Crystal & Space group & Case & Theory & Remark & Result & measured \\
\hline
HfNb₂Mo₃N₆ & P-62m, no. 189 & - & PET-OMat-S (machine-learned potential) & - & atomic volume 10.7 A^3/atom & - \\
NiAu (10-10) surface & R-3m, no. 166 & t_film = 4.9 Å & PBE & - & mean distance to the closest neighbouring atom 2.496 angstrom; vertical distance between the film's topmost and bottommost nuclei 4.318 angstrom; closest atom–atom distance 2.376 angstrom & - \\
Cu₄Zr₃Pd & Im-3m, no. 229 & - & PBE & doubtful: it includes the strain energy of another functional's geometry & energy of mixing ΔE_mix (reference states: CuZr and CuPd, both in space group Pm-3m) 2.007 meV/atom & - \\
Co₆MoSi₆ (10-11) surface & P6/mmm, no. 191 & t_film = 11.0 Å & r²SCAN & doubtful: it includes the strain energy of another functional's geometry & surface formation energy 2.31 J/m² & - \\
palladium (111) surface & Fm-3m, no. 225 & t_film = 6.7 Å & RPBE & - & N(E) within ~0.2 eV of E_F 2.355 states/eV per atom & - \\
c-elemental silicon (110) surface & - & hydrogen-terminated film, 15.4 Å thick & HSE06@PBE & - & E_vac − E_VBM 4.99 eV & - \\
TaNbW2C4 & P3m1 & neutral C vacancy (next to 3 Nb and 3 W), 32-atom cell & PBEsol & - & mean outward displacement of first-shell atoms from the defect site 0.068 angstrom; greatest distance moved by any host atom 0.101 angstrom & - \\
ordered In₀.₅Ga₀.₅Se & Pm, no. 6 & - & HSE06@PBE & - & computed band gap 1.13 eV & - \\
Sn₃Ge₂SiN₈ & Pm, no. 6 & neutral N vacancy (V_N) (site 2 of 8), simulation box of 28 atoms & PBEsol & - & mean outward displacement of first-shell atoms from the defect site -0.156 angstrom; greatest distance moved by any host atom 0.443 angstrom & - \\
α-germanium(II) selenide & Pnma, no. 62 & 2D form, 2-layer stack & LDA & - & electron affinity (EA) 3.79 eV & GeSe (Pnma): electron affinity 4.27 eV (ionisation energy less the band gap) \\
tungsten digermanide (110) surface & I4/mmm, no. 139 & t_film = 9.5 Å & PBE & - & N(E) within ~0.2 eV of E_F 0.688 states/eV per atom & - \\
SiP & - & sheet & LAK & - & computed width of the largest electronic gap close to E_F 2.482 eV; computed energy gap between occupied and unoccupied states 2.482 eV & - \\
Mg7CdS4Te2Se2 & Pm & - & PBEsol & - & average nearest-neighbor distance around Cd (CN = 4) 2.593 angstrom; average nearest-neighbor distance around Mg (CN = 4) 2.574 angstrom & - \\
Bi2Sb2S3Te3 & - & sheet & r²SCAN & - & E_vac − E_VBM 5.52 eV & - \\
ordered Mg₀.₅Zn₀.₅O & P-4m2, no. 115 & neutral Mg-on-Zn antisite (Mg_Zn), 64-atom host supercell, chemical potentials taken from the elemental phases & RPBE & doubtful: it includes the strain energy of another functional's geometry & energy of formation -2.09 eV & - \\
HfSnO₄ (010) surface & Cmmm, no. 65 & t_film = 13.6 Å & PBEsol & - & surface formation energy 1.24 J/m² & - \\
SrSi & - & (100) film, about 9 Å thick, with Ca for the outermost Sr & LDA & - & computed band gap 0.00 eV & - \\
KNaMn2Fe2As4 & Cmm2 & - & SevenNet-0 (machine-learned potential) & - & bulk modulus B 43 GPa & - \\
ordered Zr₀.₅Ti₀.₅Si₂ & F222, no. 22 & Ta incorporated on the Zr sublattice (Ta_Zr), site fraction 1/6 & PBEsol & - & N(E) within ~0.4 eV of E_F 0.336 states/eV per atom & - \\
lutetium(III) nitride & Fm-3m, no. 225 & - & RPBE & doubtful: the gap is so narrow that the bands may be crossed or inverted & computed E_g (direct) 0.709 eV & smallest direct gap 1.55 eV (optical absorption edge) \\
Rb₂Sn₂Cl₅Br & Cmmm, no. 65 & - & PBEsol & - & theoretical density 3.239 g/cc; mean distance to the closest neighbouring atom 2.909 angstrom; cell length a 11.01 angstrom; b-axis length 11.33 angstrom; c 5.472 angstrom; average nearest-neighbor distance around Sn (CN = 6) 2.779 angstrom & - \\
MgZn₂O₃ & Cm, no. 8 & Li incorporated on the Zn sublattice (Li_Zn) (site 1 of 4), site fraction 1/12 & PBE+D3 & - & computed width of the largest electronic gap close to E_F 1.995 eV; computed energy gap between occupied and unoccupied states 0.000 eV & MgZn2O3 (alloy, P63mc): band gap 3.99 eV (film, optical transmission) \\
SnGeBi₂Sb₂Te₈ & C2/m, no. 12 & - & HSE06@PBE & - & computed band gap 0.42 eV & - \\
ordered Sr₀.₅Ca₀.₅H₂ & - & slab model of the (010) surface, approximately 14 Å thick, indexed in the ordered unit cell, with F on the outermost H sites & PBEsol & - & electron affinity (EA) 1.06 eV & - \\
L12 Ni3Fe & Pm-3m & - & PBE & - & N(E) within ~0.2 eV of E_F 0.727 states/eV per atom; average v_F 3.348 10⁵ m/s; spin polarization near E_F -59.65 %; maximum atom-resolved spin moment 2.939 Bohr magnetons & ordered moment 2.97 μB (Cu3Au type (L1_2), for Fe, 298 K, neutron diffraction and magnetization) \\
WGeSi & - & slab model of the (110) surface, roughly 9 Å in thickness, outermost Ge sites occupied by Sn & PBE & - & mean distance to the closest neighbouring atom 2.614 angstrom; separation of the outermost nuclei along the surface normal 8.795 angstrom; nearest-neighbor distance between a substituted site and the rest of the film 2.820 angstrom & - \\
zincblende gallium(III) antimonide & - & - & PBEsol & - & bulk modulus B 51 GPa & bulk modulus 55 GPa (crystalline) \\
MgZr₃ (111) surface & Pm-3m, no. 221 & t_film = 5.1 Å & PBEsol & - & surface formation energy 1.57 J/m² & - \\
wurtzite ZnS & P63mc & - & PBE+D3 & doubtful: it includes the strain energy of another functional's geometry & heat of formation -0.88 eV/atom & ZnS (cubic, F-43m): formation enthalpy -205.2 kJ/mol, or -1.063 eV/atom (298 K) \\
TiTaNbC₃ & I4mm, no. 107 & neutral Ti vacancy (V_Ti), simulation box of 30 atoms & LDA & - & N(E) within ~0.4 eV of E_F 0.274 states/eV per atom & - \\
wolframite-type scandium orthotantalate (001) surface & - & t_film = 7.6 Å & HSE03 & - & computed E_g (direct) 4.235 eV & - \\
LiPt₂Sn & P6₃/mmc, no. 194 & - & SevenNet-0 (machine-learned potential) & - & atomic volume 18.0 A^3/atom & - \\